First-principles data

According to r²SCAN, a Ga-on-Al substitution in γ-titanium aluminide (P4/mmm, #123) (1 in every 16 substituted) has a unit cell dimension a of 2.812 Å, a cell length c of 4.054 Å, an average distance from the dopant site to its 12 nearest neighbors of 2.826 Å and a relative change in volume per atom of -0.243 %.
Experimentally, Fe2B (I4/mcm) has a = 5.132 Å (tetragonal) and a density of 7.3 g/cm³ (tetragonal). At the PBEsol level, CuAl2-type diiron boride shows a unit cell dimension a of 5.008 Å, a cell length c of 4.179 Å, a ρ of 7.761 g/cc, a mean nearest-neighbour distance of 2.124 Å and a smallest interatomic separation of 2.090 Å.
According to r²SCAN, a Cd-on-Ca substitution in CaPtSiGe2 (I4mm, #107) (1 in every 5 substituted) has a unit cell dimension a of 4.314 Å, a cell length c of 10.17 Å, an average distance from the dopant site to its 18 nearest neighbors of 3.374 Å and a relative change in volume per atom of -0.340 %.
At the r²SCAN level, a Si-on-Ga substitution (next to 4 Cu, 9 Ga and 1 Sc) in ScCu5Ga7 (Cm, #8) (1 in every 14 substituted) shows a unit cell dimension a of 9.776 Å, a lattice constant b of 8.723 Å, a cell length c of 5.121 Å, an average distance from the dopant site to its 14 nearest neighbors of 2.879 Å and a relative change in volume per atom of -0.194 %.
According to HSE06+D3, SbS2 (C2/m, #12) has a unit cell dimension a of 13.67 Å, a lattice constant b of 3.921 Å, a cell length c of 5.477 Å, a ρ of 4.443 g/cc, a mean nearest-neighbour distance of 2.304 Å and a conventional unit-cell parameter β of 108.8 deg.
According to r²SCAN, Ta3MoZn8 (P3m1) has a unit cell dimension a of 4.975 Å and a cell length c of 8.011 Å.
According to r²SCAN, Ca2TaIr4Ga3 (C222, #21) has a unit cell dimension a of 5.892 Å, a lattice constant b of 5.894 Å and a cell length c of 10.76 Å.
At the r²SCAN level, Au3Cu5 (Cmmm) shows a unit cell dimension a of 7.483 Å, a lattice constant b of 7.700 Å and a cell length c of 3.840 Å.
According to r²SCAN, Mg2Cd3HgS6 (Cm, #8) has a unit cell dimension a of 15.16 Å, a lattice constant b of 4.122 Å and a cell length c of 9.774 Å.
At the r²SCAN level, a Co-on-Ir substitution in Ti2Ir2Au (P4/mbm, #127) (1 in every 12 substituted) shows a unit cell dimension a of 7.325 Å, a cell length c of 2.931 Å, an average distance from the dopant site to its 11 nearest neighbors of 2.675 Å and a relative change in volume per atom of -1.053 %.
At the PBEsol level, a Sn-on-Ga substitution in Fe2CoGa (P4/mmm, #123) (1 in every 8 substituted) shows a unit cell dimension a of 3.543 Å, a cell length c of 3.720 Å, an average distance from the dopant site to its 12 nearest neighbors of 2.610 Å and a relative change in volume per atom of 1.464 %.
At the r²SCAN level, H substituting for O (site 1 of 2) in SrZnO2 (Pna21) (1 in 16) (remark: doubtful: the cells may differ in a second way, such as a distortion that only some of them made, so their differences needn't come from the stated change) shows a unit cell dimension a of 6.452 Å, a lattice constant b of 6.718 Å, a cell length c of 5.605 Å, an average distance from the dopant site to its 2 nearest neighbors of 1.828 Å and a relative change in volume per atom of -3.922 %.
Measurements on PuPt2 (Fd-3m) find a = 7.633 Å (diffraction). At the PBEsol level, PuPt2 (Fd-3m, #227) shows a unit cell dimension a of 7.600 Å.
According to r²SCAN, P substituting for Se (next to 1 Cd and 3 Hg) in Cd2Hg2Se3Te (P3m1) (1 in 12) has a unit cell dimension a of 4.396 Å, a cell length c of 14.52 Å, an average distance from the dopant site to its 4 nearest neighbors of 2.475 Å and a relative change in volume per atom of -1.225 %.
According to r2SCAN+D3(BJ), vanadyl dibromide (VOBr2) (Immm, #71) has a unit cell dimension a of 3.585 Å, a lattice constant b of 3.644 Å, a cell length c of 12.78 Å, a ρ of 4.510 g/cc, a mean nearest-neighbour distance of 2.167 Å and a mean interlayer distance of 6.390 Å.
According to r²SCAN, a Ge-on-Sb substitution (site 5 of 6) in InGaSb2 (Pm, #6) (1 in every 12 substituted) has a unit cell dimension a of 7.710 Å, a lattice constant b of 4.448 Å, a cell length c of 10.97 Å, an average distance from the dopant site to its 4 nearest neighbors of 2.570 Å and a relative change in volume per atom of -2.065 %.
At the r²SCAN level, a Sr-on-Nb substitution in cation-ordered rock salt lithium orthoniobate (1 in every 4 substituted) shows a unit cell dimension a of 8.600 Å, an average distance from the dopant site to its 3 nearest neighbors of 2.366 Å and a relative change in volume per atom of 7.276 %.
At the r²SCAN level, Pt substituting for Pd (site 1 of 5) in Pd14ZnAl (P4/mmm) (1 in 28) shows a unit cell dimension a of 5.520 Å, a cell length c of 7.751 Å, an average distance from the dopant site to its 12 nearest neighbors of 2.781 Å and a relative change in volume per atom of 0.050 %.
At the r²SCAN level, In5Ga2PSb6 (Cm, #8) shows a unit cell dimension a of 7.771 Å, a lattice constant b of 4.487 Å and a cell length c of 25.83 Å.
According to r2SCAN+rVV10, a Ga-on-Mo substitution in molybdenum(VI) oxide-II (1 in every 8 substituted) has a unit cell dimension a of 3.961 Å, a lattice constant b of 3.671 Å, a cell length c of 7.112 Å, an average distance from the dopant site to its 4 nearest neighbors of 1.907 Å and a relative change in volume per atom of 2.102 %.
According to r²SCAN, Ti substituting for In (11-fold site) in Pd2In3 (P-3m1) (5.56% Ti) has a unit cell dimension a of 4.553 Å, a cell length c of 5.528 Å, an average distance from the dopant site to its 11 nearest neighbors of 2.947 Å and a relative change in volume per atom of -0.608 %.
At the r²SCAN level, Pt substituting for W in hexagonal WSi2 (P6222) (1 in 9) shows a unit cell dimension a of 4.600 Å, a cell length c of 6.615 Å, an average distance from the dopant site to its 10 nearest neighbors of 2.648 Å and a relative change in volume per atom of 1.528 %.
At the r²SCAN level, Sb substituting for Si (site 1 of 4) in SnSi4C5 (P3m1) (1 in 16) shows a unit cell dimension a of 3.204 Å, a cell length c of 13.16 Å, an average distance from the dopant site to its 4 nearest neighbors of 2.108 Å and a relative change in volume per atom of 2.416 %.
At the PBEsol level, a (010)-oriented slab of MgCdZnTe3 (film thickness ~9 Å, plane indexed on the ordered lattice) shows a unit cell dimension a of 6.346 Å, a lattice constant b of 14.85 Å, a mean nearest-neighbour distance of 2.654 Å and a separation of the outermost nuclei along the surface normal of 7.265 Å.
According to r²SCAN, Zn substituting for Pt (site 1 of 4) in WPt9In2 (P4/mmm) (11.1% Zn) has a unit cell dimension a of 4.039 Å, a cell length c of 11.67 Å, an average distance from the dopant site to its 12 nearest neighbors of 2.737 Å and a relative change in volume per atom of -0.254 %.
At the r²SCAN level, TiV2 (I4/mmm, #139) shows a unit cell dimension a of 3.073 Å, a cell length c of 9.278 Å, a ρ of 5.677 g/cc, a mean nearest-neighbour distance of 2.581 Å and a smallest interatomic separation of 2.489 Å.
As measured, SiO2 (amorphous, fused quartz fiber) has a density of 2.2 g/cm³. At the r²SCAN level, silicon dioxide (SiO2) (Ibam, #72) shows a unit cell dimension a of 4.838 Å, a lattice constant b of 10.76 Å, a cell length c of 8.932 Å, a ρ of 2.575 g/cc, a mean nearest-neighbour distance of 1.609 Å and an average nearest-neighbor distance around Si (CN = 4) of 1.612 Å.
At the r²SCAN level, Cr substituting for V in VRu2Si (P4/mmm) (1 in 8) shows a unit cell dimension a of 4.160 Å, a cell length c of 2.967 Å, an average distance from the dopant site to its 8 nearest neighbors of 2.576 Å and a relative change in volume per atom of 0.017 %.
According to HSE06, a Ti-on-vanadium substitution in V2OF4 (P-1, #2) (1 in every 8 substituted) has a unit cell dimension a of 4.891 Å, a lattice constant b of 5.573 Å, a cell length c of 6.803 Å, an average distance from the dopant site to its 6 nearest neighbors of 1.955 Å and a relative change in volume per atom of 2.131 %.
According to r²SCAN, Cd8S4SeTe3 (Cm, #8) has a unit cell dimension a of 16.13 Å, a lattice constant b of 4.362 Å, a cell length c of 15.07 Å and a conventional unit-cell parameter β of 117.8 deg.
At the r²SCAN level, Ag substituting for Cu in Cu2HgSiS2Te2 (C2) (1 in 8) shows a unit cell dimension a of 12.39 Å, a lattice constant b of 5.847 Å, a cell length c of 5.823 Å, an average distance from the dopant site to its 4 nearest neighbors of 2.647 Å and a relative change in volume per atom of 1.556 %.
At the r2SCAN+D3(BJ) level, a Sb-on-Si substitution in orthorhombic silicon diselenide (1 in every 16 substituted) shows a unit cell dimension a of 5.965 Å, a lattice constant b of 9.688 Å, a cell length c of 5.914 Å, an average distance from the dopant site to its 4 nearest neighbors of 2.615 Å and a relative change in volume per atom of 1.232 %.